{"compound": "monoclinic Al3B5N8", "space_group": "No. 8", "system": "Ge_Al (site 1 of 3), 1 out of 6", "method": "SevenNet-0 (machine-learned potential)", "substitution energy [eV]": 2.66}
{"compound": "monoclinic HfGeSi4N8", "space_group": "No. 6", "system": "Ge_Si[0] (site 2 of 4), 42 atoms per supercell", "method": "DFT (PBEsol)", "mean radial displacement of the defect's first coordination shell (positive outward) [Å]": 0.086, "largest host-atom relaxation distance [Å]": 0.114}
{"compound": "V2TaAsS6", "space_group": "Cm", "method": "PBE+D3(BJ)", "average interlayer spacing [Å]": 6.731}
{"compound": "trigonal strontium aluminum silicide (SrAl2Si2)", "space_group": "No. 164", "system": "Sr_Al[0], 45 atoms per supercell", "method": "DFT (PBE)", "N(E) within ~0.4 eV of EF [states/eV per atom]": 0.179}
{"compound": "triclinic ordered YTa0.5Nb0.5O4", "space_group": "No. 1", "method": "DFT (PBE)", "theoretical density [g/cm^3]": 6.574, "mean NN distance [Å]": 2.031, "lattice parameter along the a axis [Å]": 5.219, "unit cell dimension b [Å]": 5.221, "c-axis lattice parameter [Å]": 5.427, "Nb–neighbour distance averaged over the 7 closest atoms [Å]": 2.087}
{"compound": "tetragonal strontium gallium tantalum oxide (Sr2GaTaO6)", "space_group": "No. 87", "system": "F_O (4-fold site), 1 out of 18", "method": "SevenNet-l3i5 (machine-learned potential)", "substitution energy [eV]": 0.30}
{"compound": "KMgH3", "space_group": "Pm-3m", "method": "DFT (PBEsol)", "lattice parameter along the a axis [Å]": 3.969, "lab value": "a = 4.01 Å (20 K, low-temperature X-ray powder diffraction)"}
{"compound": "BeTe", "space_group": "F-43m", "method": "DFT (PBEsol)", "mh* (harmonic average over directions) [mₑ]": 0.273}
{"compound": "tetragonal copper chromium selenide (CuCr2Se4)", "space_group": "No. 141", "system": "Ag_Cu, 1 out of 4", "method": "MS2", "remark": "doubtful: it includes the strain energy of another functional's geometry", "substitution energy [eV]": 0.43}
{"compound": "BiSbSe3", "space_group": "R3m", "method": "PBE+D3(BJ)", "remark": "without LO-TO splitting", "highest optical phonon frequency at Γ [cm-1]": 194}
{"compound": "trigonal ordered HfSe0.75Te1.25", "space_group": "No. 156", "method": "PBE+D3(BJ)", "lattice parameter along the a axis [Å]": 3.809, "c-axis lattice parameter [Å]": 25.80}
{"compound": "orthorhombic Ga2AlP2As", "space_group": "No. 44", "method": "r2SCAN meta-GGA", "calculated electronic band gap [eV]": 1.83}
{"compound": "Fe3CoPdNi", "space_group": "Amm2", "system": "(010) surface, 7.4 Å film", "method": "DFT (PBE)", "mean NN distance [Å]": 2.482, "film thickness measured between the outermost atomic centers [Å]": 5.818, "minimum nearest-neighbour distance [Å]": 2.418}
{"compound": "hexagonal calcium copper phosphide (CaCuP)", "space_group": "No. 194", "system": "(11-20) surface plane, thickness t = 8.0 Å", "method": "DFT (PBEsol)", "electron affinity χ [eV]": 2.92}
{"compound": "cubic nickel indium oxide (NiIn2O4)", "space_group": "No. 227", "method": "DFT (PBEsol)", "theoretical density [g/cm^3]": 6.640, "mean NN distance [Å]": 2.044, "lattice parameter along the a axis [Å]": 8.900, "Ni–neighbour distance averaged over the 4 closest atoms [Å]": 1.985}
{"compound": "rhombohedral Ti2CN", "space_group": "No. 166", "method": "DFT-LDA", "remark": "doubtful: it includes the strain energy of another functional's geometry", "formation energy per atom [eV atom⁻¹]": -1.74}
{"compound": "(10-10) trigonal SnPb2SeTe2 surface", "space_group": "No. 164", "system": "thickness t = 11.5 Å", "method": "PET-OMAD-S (machine-learned potential)", "γ_surf [J/m^2]": 0.44}
{"compound": "WMoSi4", "space_group": "P21/m", "method": "r2SCAN meta-GGA", "N(E) within ~0.4 eV of EF [states/eV per atom]": 0.091}
{"compound": "trigonal magnesium zinc selenide (MgZn2Se3)", "space_group": "No. 156", "system": "(11-20) surface plane, thickness t = 8.1 Å", "method": "DFT (PBEsol)", "γ_surf [J/m^2]": 0.42}
{"compound": "orthorhombic TiSiO4", "space_group": "No. 65", "system": "F_O (next to 1 Si and 2 Ti), x_F = 25%", "method": "DFT (PBEsol)", "remark": "doubtful", "volumetric strain based on volume per atom [%]": 5.219}
{"compound": "half-Heusler YPtBi", "method": "MACE-MPA-0+D3(BJ) (machine-learned potential)", "mean atomic volume [Å3/atom]": 24.6}
{"compound": "monoclinic gallium aluminum antimonide (Ga2AlSb3)", "space_group": "No. 6", "system": "v_Sb[0] (site 4 of 6), 24-atom host supercell, chemical potentials taken from the elemental phases", "method": "r2SCAN meta-GGA", "E_f [eV]": 3.19}
{"compound": "yttrium zirconium chloride (YZrCl2)", "system": "v_Zr[0] in a sheet, 36 atoms per supercell", "method": "r2SCAN meta-GGA", "vacuum work function [eV]": 4.78}
{"compound": "(100) orthorhombic ordered Ta0.5Nb0.5As0.5P0.5 surface", "space_group": "No. 44", "system": "thickness t = 10.1 Å", "method": "RPBE", "vacuum work function [eV]": 4.22}
{"compound": "ordered ZrVS1.5Se2.5", "system": "2D sheet", "method": "DFT (PBEsol)", "vacuum work function [eV]": 5.42}
{"compound": "trigonal ordered Sn0.5Si0.5C", "space_group": "No. 156", "system": "C_Si[0] (site 1 of 3), 36-atom host supercell, chemical potentials taken from the elemental phases", "method": "DFT (PBE)", "E_f [eV]": 4.79}
{"compound": "HfTaC2", "space_group": "R-3m", "system": "B substituting for C, 1 in 14", "method": "r2SCAN+D3(BJ)-ATM", "substitution energy [eV]": 0.59}
{"compound": "triclinic ordered LiAl0.25Ga0.75O2", "space_group": "No. 1", "method": "DFT (PBEsol)", "mean atomic volume [Å3/atom]": 10.6}
{"compound": "rock-salt NaI", "system": "v_I[0], 32 atoms per supercell", "method": "DFT (PBEsol)", "mean radial displacement of the defect's first coordination shell (positive outward) [Å]": -0.071, "largest host-atom relaxation distance [Å]": 0.071}
{"compound": "V2CN", "space_group": "P4/mmm", "system": "(110) surface, 6.2 Å film", "method": "r2SCAN meta-GGA", "vacuum work function [eV]": 3.96}
{"compound": "monoclinic indium gallium aluminum phosphide (In3Ga2AlP6)", "space_group": "No. 6", "method": "GFN1-xTB (tight binding)", "bulk elastic modulus [GPa]": 72}
{"compound": "NaAgCo2O4", "space_group": "C2/m", "method": "DFT (PBEsol)", "calculated minimum direct band gap [eV]": 0.437}